## triclinic CuHfF$_{6}$ [P$\bar{1}$, #2], +1.5% shear deformation between [100] and [010]
DFT (PBEsol) results
D(E) averaged from about 0.2 eV below to about 0.2 eV above E$_{F}$: 0.816 states/eV per atom
strain energy: 0.469 meV/atom

## tetragonal Sr$_{2}$MnFeO$_{6}$ [P4/mmm, #123], +0.75% shear deformation between [110] and [001]
DFT (PBEsol) results
D(E) averaged from about 0.2 eV below to about 0.2 eV above E$_{F}$: 0.275 states/eV per atom
electron spin polarization in an energy window around E$_{F}$: 32.23 %
largest local magnetic moment (spin contribution): 2.791 Bohr magnetons
strain energy: 0.214 meV/atom
shear stress σ$_{s}$: 0.846 GPa

## BaCaRuO4 [I4mm]
hybrid DFT (HSE06) results
largest local magnetic moment (spin contribution): 1.134 Bohr magnetons

## L12 PdCu$_{3}$ [Pm$\bar{3}$m, #221]
LAK results
V/N: 13 Å³ per atom
expt.: volume = 12.56 Å³/atom (diffraction)